Compound	Symmetry	Case	Theory	Remark	Result	expt.
Mg2TiO4	Imma	-0.8% biaxial strain in the (010) plane	r2SCAN	doubtful	hole mass (harmonic mean over directions) 2.166 m_e	-
Ba₃Mg₂Cu₂As₄	P3̄m1	uniaxial ε_[112̄0] = +2%, ε_⊥ = 0	PBEsol	doubtful: the gap is so narrow that the bands may be inverted	mean electron effective mass 0.59 m_e	-
Ti₃MoRu₃Co	P4mm	-	PBEsol	-	volume 13.8 Å³/atom	-
GaAl₃BAs₅	R3m	R3m configuration, 14% heteroatomic pairs	HSE06	-	lattice constant a 3.895 Å; lattice constant c 48.02 Å; density 4.234 g/cm³; mean distance to the nearest neighbour 2.336 Å	-
NbNiSi₃	Cmmm	[001] axis strained uniaxially by -1.6%	HSE06	-	volume 14.0 Å³/atom	-
FeCu₃C₆N₆	P3̄1m	under biaxial strain of -0.5% in the (112̄0) plane	PBEsol	-	net magnetic moment 0.06 μB/atom	-
MnBi2FeO6	R-3	-	vdW-DF-C09	-	net magnetic moment 0.70 μB/atom	-
Rb₃RhH₆	Fm3̄m	-	r2SCAN	-	theoretical band gap 3.40 eV	-
YPd₂Al₃	P6/mmm	-	HSE06	without LO-TO splitting	highest zone-center phonon frequency 444 cm-1	-
InSiGe₂C₃N	Pm	-	LDA	-	hole mass (harmonic mean over directions) 0.551 m_e	-
Fe₄Ti₃Si	Im3̄m	at 5 GPa	HSE06	-	theoretical band gap 0.00 eV	-
Sc₂IrCo	P4/mmm	-	PBEsol	without LO-TO splitting	highest zone-center phonon frequency 292 cm-1	-
ZnSnH₆	R3̄	-	PET-MAD-S 1.6 (machine-learned potential)	doubtful	lowest optical phonon at the zone centre (negative if imaginary) 164.9 cm⁻¹	-
NiAgPd₂In₂	P3m1	-	r2SCAN	-	formation energy -0.32 eV/atom	-
Co₄PtPd₄	I4/mmm	-	EAM (force field)	-	volume 13.3 Å³/atom	-
ruthenium metal	-	-	CHGNet 0.3.0 (machine-learned potential)	-	volume 14.0 Å³/atom	volume = 13.55 Å³/atom (diffraction)
Zr₅Ni₄Al	P4/m	[110] axis strained uniaxially by -1.6%	PBEsol	-	density of states within about 0.2 eV of the Fermi level 0.717 states/eV per atom; energy relative to the unstrained cell 1.654 meV/atom; uniaxial stress, positive in tension -1.819 GPa	-
Sr2AuZn	P21/m	+1.5% biaxial strain in the (001) plane, other dimensions held	r2SCAN	-	mean distance to the nearest neighbour 2.996 Å; shortest distance from Zn to its first shell of neighbours 2.700 Å; longest distance from Zn to its first shell of neighbours 2.700 Å	-
D023 MnPd₃	I4/mmm	under biaxial strain of +2% in the (100) plane	SCAN	-	net magnetic moment 1.27 μB/atom	-
Ge₅H₁₀N₂Te₂	C2/c	at 6 GPa	r2SCAN+rVV10+SOC	-	hole mass (harmonic mean over directions) 0.979 m_e	-
SiO2	P1	+2% uniaxial strain along [100]	PBEsol	doubtful: it relaxed to a cell whose proportions differ from the given one's by over 8%	mean electron effective mass 0.59 m_e	SiO2 (amorphous): electron mass = 0.5 m_e (film, tunnelling effective mass, thermally grown thin oxide, Fowler-Nordheim tunnelling)
Pd₂Fe₃Ni₂	R3m	-	SevenNet-0 (machine-learned potential)	-	lowest optical phonon at the zone centre (negative if imaginary) 32.36 cm⁻¹	-
VCo2Si	Fm-3m	-	LDA	-	density of states within about 0.2 eV of the Fermi level 1.271 states/eV per atom; mean Fermi velocity 1.814 10⁵ m/s; spin polarisation near the Fermi level -20.49 %; largest spin moment on one atom 0.715 μB	-
Zr₃Pt₄As₄	I4̄2m	-	HSE06	doubtful: it includes the strain energy of another functional's geometry	formation energy -1.03 eV/atom	-